Computed values

formula  space group  system  functional  result  expt.
ordered K₀.₂₅Na₀.₇₅F  Pm-3m  -  optB88-vdW  ΔH_mix relative to NaF (Fm-3m) and KF (Fm-3m) 73.27 meV/atom  -
Hf2TiNbN4  I-4m2  -  SevenNet-l3i5 (machine-learned potential)  K_0 270 GPa  -
Au₂Lu  I4/mmm  at the lattice parameters of ScAu₂  PBEsol  D(E) averaged from about 0.2 eV below to about 0.2 eV above E_F 0.301 states/eV per atom; average Fermi velocity 7.365 10⁵ m/s; G_VRH 62.61 GPa; VRH Young's modulus 168.8 GPa; elastic stiffness c11 216.4 GPa; elastic stiffness c12 179.4 GPa  -
molybdenum phosphide  P-6m2  -  PET-OMAD-S (machine-learned potential)  volume per atom 14.1 Å³/atom  volume 14.35 Å³/atom (diffraction)
NaNCO  R3m  under biaxial strain of -1% in the (11-20) plane  AM05  volume per atom 14.6 Å³/atom  unstrained NaNCO (R3m): volume 13.93 Å³/atom (diffraction)
3C-silicon carbide  F-43m  at 10 GPa  PBE  harmonic mean of the directional hole effective masses 0.499 m₀  SiC (3C, F-43m) at ambient pressure: hole mass 0.45 m_e
ordered MoSb₀.₅P₀.₅  P-6m2  -  PET-MAD-S 1.6 (machine-learned potential)  lowest zone-centre optic mode frequency (negative when imaginary) 163.9 cm-1  -
AlB2-type hafnium diboride  -  +1.5% [1-100]/[11-20] shear strain  PBEsol  bulk resistivity at room temperature 4.8 μΩ·cm  unstrained HfB2 (P6/mmm): resistivity 10 μΩ cm
Al₂WNb₃C₂  P3m1  -  PBE  volume per atom 14.3 Å³/atom  -
bcc lithium  -  -  r²SCAN  D(E) averaged from about 0.2 eV below to about 0.2 eV above E_F 0.437 states/eV per atom; average Fermi velocity 9.322 10⁵ m/s  -
fcc iridium  -  +3% (001) biaxial strain, out-of-plane dimension fixed  r²SCAN  bulk resistivity at room temperature 6.9 μΩ·cm  unstrained Ir (Fm-3m): resistivity 5.3 μΩ cm (298 K, near room temperature)
Tl2NaRhF6  Fm-3m  -  GW (G0W0@PBE)  calculated E_g^dir 4.480 eV  -